Compound & Space group & Case & Theory & Remark & Result & lab value \\
\hline
LuLaIr6B4 & P6/mmm, No. 191 & +3% uniaxial strain along [0001] & PBEsol & - & electronic density of states near the Fermi level (within about 0.4 eV) 0.369 states/eV per atom & - \\
SnHfNb2S8 & P3m1, No. 156 & - & LDA & doubtful: it includes the strain energy of another functional's geometry & E_f -1.2 eV/atom & - \\
In3GaScN5 & R3m & - & PBE & - & cell volume per atom 15 Å^3/atom & - \\
SnGeTe2 & C2/m & -1.5% biaxial strain in the (100) plane & PBE & - & cell volume per atom 30 Å^3/atom & - \\
TaNbCN & Pmm2 & - & PBE & without LO-TO splitting & highest-frequency Γ mode without LO–TO splitting 622 1/cm & - \\
SrZnOsO4 & I4mm & - & PBEsol & - & lattice parameter a 3.779 angstrom; unit-cell edge length c 12.55 angstrom; density 7.546 g cm⁻³; average nearest-neighbor distance ⟨d_NN⟩ 1.981 angstrom & - \\
θ-Ga2Cu & P4/mmm & - & PBEsol & - & lattice parameter a 4.128 angstrom; unit-cell edge length c 2.834 angstrom; density 6.982 g cm⁻³; average nearest-neighbor distance ⟨d_NN⟩ 2.503 angstrom & a = 2.83, c = 5.839 Å (diffraction) \\
Nb3AlC2 & P63/mmc & -1% biaxial strain in the (0001) plane & optB88-vdW & - & electronic density of states near the Fermi level (within about 0.4 eV) 0.266 states/eV per atom & - \\